Simulation summary

Q: What does r²SCAN give for rhombohedral NiPd6Cu7 (space group R-3)?
A: The atomic volume is 13.0 Å³ per atom.

Q: What does r²SCAN give for a rhombohedral MnCu3Al4(10-11) slab (space group R-3m)?
A: The specific surface energy is 1.43 J m⁻².

Task: estimate the r²SCAN result for a monoclinic Rb8Ag2WS8(110) slab (space group C2) (remark: perhaps lowered by a distortion).
Answer: specific surface energy 0.24 J m⁻²

Q: What does r²SCAN give for orthorhombic ScIrH3 (space group Cmcm)?
A: The decomposition energy per H2 released is 0.68 eV per molecule and the first-stage gravimetric H2 release capacity is 1.26 %.

Task: estimate the r2SCAN+rVV10 result for monoclinic In2GeSe5 (space group Pc).
Answer: computed lowest direct bandgap 1.09 eV

Q: What does G₀W₀@HSE06 with spin-orbit coupling give for rhombohedral SbAs (space group R-3m) (start: HSE06)?
A: The class margin from G₀W₀ quasiparticle energies is 0.52 eV, the E_inv (G0W0, negative for inverted bands) is -2.05 eV and the lasting inversion energy from one-shot GW is -0.52 eV.

Task: estimate the r²SCAN result for trigonal BaGe2O4 (space group P3).
Answer: computed energy band gap 3.08 eV

Task: estimate the r2SCAN+U result for orthorhombic MnTcF6 (space group Pmn2_1).
Answer: ρ_calc 3.88 g/cm³

Q: What does HSE give for cubic perovskite LaCuO3?
A: The computed lowest direct bandgap is 2.30 eV, the ρ_calc is 7.39 g/cm³ and the decomposition energy (negative if stable) is 101 meV per atom.

Task: estimate the r²SCAN result for hexagonal MgGa2TiO6 (space group P6_3mc).
Answer: atomic volume 10.5 Å³ per atom

Task: estimate the r²SCAN result for orthorhombic NiGe.
Answer: formation energy per atom -0.26 eV atom⁻¹

Task: estimate the the learned potential PET-MAD, at its own relaxed structure and not DFT's result for BaSiS3 (space group P21/c).
Answer: V0 (MLIP-relaxed structure) 27.10 Å³ per atom, MLIP formation energy (MLIP-relaxed structures) -1.563 eV atom⁻¹ and ML-potential decomposition energy (negative if stable, all structures relaxed with the same potential) 15 meV per atom

Q: What does r²SCAN give for hexagonal LaMn3Au2 (space group P6/mmm)?
A: The formation energy per atom is -0.41 eV atom⁻¹.

Task: estimate the HSE result for tetragonal CuFeO2 (space group P4_12_12).
Answer: atomic volume 13.7 Å³ per atom
Measurements on CuFeO2 (R-3m) find a volume of 11.41 Å³/atom (diffraction).

Q: What does r2SCAN+U give for triclinic MgMn5Cr(PO4)6 (space group P1)?
A: The formation energy per atom is -2.41 eV atom⁻¹.

Q: What does r²SCAN give for tetragonal Ba5GeN2 (space group I4/mmm)?
A: The net magnetic moment μ is 0.00 μB/atom.